{"compound": "MoS2Se2W", "space_group": "P-6m2, #187", "system": "Cr_{Mo} defect, 1/4 substitution", "method": "rSCAN", "remark": "doubtful", "computed widest gap near the Fermi level [eV]": 0.862, "computed gap between filled and empty levels [eV]": 0.862, "lab value": "MoS2Se2W (alloy, P63/mmc): optical gap = 1.74 eV (nanostructure, UV-Vis absorbance)"}
{"compound": "In2PSb", "space_group": "R3m, #160", "system": "C_{P} defect, 25% C doping", "method": "GGA-PBE", "density of states within about 0.4 eV of the Fermi level [states/eV per atom]": 0.173}
{"compound": "scandium indium nitride Sc3InN4", "space_group": "Pmmm, #47", "system": "O_{N} defect (site 3 of 5), 1/16 substitution", "method": "r²SCAN", "lattice constant a [Å]": 3.220, "lattice constant b [Å]": 4.542, "lattice constant c [Å]": 12.87, "mean distance from the doped site to its 6 nearest neighbours [Å]": 2.352, "change in volume per atom [%]": -0.167}
{"compound": "PbSb2Te4", "space_group": "R-3m, #166", "system": "Br_{Te} defect (3-fold site), 1/16 substitution", "method": "SevenNet-0 (machine-learned potential)", "remark": "doubtful: it includes the strain energy of another functional's geometry", "substitution energy [eV]": -0.69}
{"compound": "TaRu", "space_group": "R-3m", "system": "Nb substituting for Ta, 1 in 16", "method": "GGA-PBE", "remark": "doubtful: it includes the strain energy of another functional's geometry", "substitution energy [eV]": 0.18}
{"compound": "TaRuCoAl intermetallic", "space_group": "P4mm, #99", "system": "(110) surface plane, 8.8 Å thick film", "method": "MACE-MPA-0 (machine-learned potential)", "surface energy [J/m2]": 1.99}
{"compound": "CN2Nb2Ti", "space_group": "Imm2, #44", "system": "Hf_{Nb} defect (site 1 of 2), 10% Hf doping", "method": "GGA-PBEsol", "density of states within about 0.4 eV of the Fermi level [states/eV per atom]": 0.361}
{"compound": "molybdenum nickel silicide MoNiSi", "space_group": "F-43m, #216", "system": "Fe_{Ni} defect, 1/8 substitution", "method": "GGA-PBE", "density of states within about 0.4 eV of the Fermi level [states/eV per atom]": 1.154, "spin polarisation near the Fermi level [%]": 9.28, "net spin moment of the cell [μB]": 5.709, "largest spin moment on one atom [μB]": 0.672}
{"compound": "SSe3Ti2", "space_group": "P3m1, #156", "system": "W_{Ti} defect (next to 6 Se), 1/8 substitution", "method": "PBE+D3(BJ)", "lattice constant a [Å]": 3.388, "lattice constant c [Å]": 12.17, "mean distance from the doped site to its 6 nearest neighbours [Å]": 2.536, "change in volume per atom [%]": -1.197}
{"compound": "cristobalite O2Si", "space_group": "P41212, #92", "system": "He_{i}^{0} defect, supercell size: 24 atoms, chemical potential limit: Si-rich", "method": "r²SCAN", "defect formation energy [eV]": 0.25}
{"compound": "yttrium scandium indium nitride YScInN3", "space_group": "I4mm, #107", "system": "(110) surface plane, 9.4 Å thick film", "method": "HSE", "computed band gap [eV]": 1.80}
{"compound": "h-BaO3Ti", "system": "Fe_{Ti} defect (site 2 of 2), 1/6 substitution", "method": "HSE", "remark": "doubtful", "computed widest gap near the Fermi level [eV]": 2.476, "lab value": "BaO3Ti (P4mm): band gap = 3.3 eV (n-type)"}